RbYS$_{2}$ (space group #166) was studied in PBEsol (remark: without LO-TO splitting), where its highest phonon wavenumber at q = 0 (without LO–TO splitting) equals 269 cm⁻¹.
zinc-blende ZnS (space group F-43m) was studied in PBEsol, where its stiffness matrix element C44 equals 48.40 GPa, its Poisson's ratio (Voigt–Reuss–Hill average) equals 0.311, its speed of sound (longitudinal, polycrystalline) equals 5.461 km s⁻¹, its v$_{t}$ (polycrystal) equals 2.860 km s⁻¹ and its elastic Debye temperature θ$_{D}$ equals 355.9 K. As measured, it has a C44 of 46.1 GPa (zincblende, 300 K), a Poisson's ratio of 0.29 (sphalerite, CVD material), a longitudinal speed of sound of 5.4 km/s (from the elastic moduli and density), a transverse speed of sound of 2.56 km/s (sphalerite) and a Debye temperature of 350 K (zinc blende, from elastic constants).